Comparing methods with experiment: lattice constant a

double perovskite Cs2NaLuCl6: calculated: DFT (PBEsol) 10.57 Å | lab: 10.655 Å (elpasolite (cubic K2NaAlF6 type), powder X-ray diffraction)
PtPb4 (P4/nbm): calculated: DFT (PBEsol) 6.714 Å | lab: 6.664 Å (diffraction); 6.66 Å; 6.666 Å (powder X-ray diffraction)
ErTl (Pm-3m): calculated: DFT (PBEsol) 3.762 Å | lab: 3.704 Å (CsCl type)
stillwellite-type SrBPO5 (P3221): calculated: DFT (r2SCAN) 6.86 Å; hybrid DFT (HSE06) 6.875 Å | lab: 6.885 Å (trigonal)
zircon-type ScAsO4: calculated: DFT (PBEsol) 6.739 Å; hybrid DFT (HSE06) 6.742 Å; DFT (r2SCAN) 6.744 Å; DFT (PBE) 6.825 Å | lab: 6.71 Å (zircon); 6.72 Å (zircon type)
Sc2C (R-3m): calculated: DFT (r2SCAN) 3.335 Å; DFT (PBEsol) 3.298 Å | lab: 3.337 Å (295 K, powder X-ray diffraction)
pyrochlore Lu2Sn2O7: calculated: DFT (PBEsol) 10.29 Å; DFT (r2SCAN) 10.3 Å | lab: 10.292 Å (experimental value quoted from Denisova et al.); 10.3 Å (single crystal, single-crystal X-ray diffraction); 10.294 Å (pyrochlore)
MgMnGe (P4/nmm): calculated: DFT (r2SCAN) 4.02 Å; DFT (PBE) 3.884 Å; DFT (PBEsol) 3.828 Å | lab: 3.949 Å (powder, neutron diffraction at low temperature); 3.963 Å (diffraction); 3.97 Å (diffraction)
RbMnTe2 (I-4m2): calculated: DFT (PBEsol) 4.32 Å; DFT (PBE) 4.366 Å | lab: 4.539 Å (single crystal, single-crystal X-ray diffraction)
tetragonal Ni3P: calculated: rVV10 9.015 Å; DFT (PBEsol) 8.836 Å; hybrid DFT (HSE06) 8.975 Å; BEEF-vdW 8.999 Å; PBE0 8.837 Å | lab: 8.954 Å (tI32); 8.956 Å (Ni3P type, annealed at 700 C, multiphase sample, XRD)
YCoGa5 (P4/mmm): calculated: DFT (PBEsol) 4.158 Å; DFT (r2SCAN) 4.184 Å; DFT (PBE) 4.229 Å | lab: 4.213 Å (HoCoGa5-type tetragonal, single crystal, 296 K, single-crystal X-ray diffraction); 4.218 Å (HoCoGa5 type)
TaRuSb (F-43m): calculated: DFT (PBE) 6.181 Å; DFT (r2SCAN) 6.154 Å; DFT (PBEsol) 6.123 Å | lab: 6.135 Å (experimental value quoted from Evers et al.)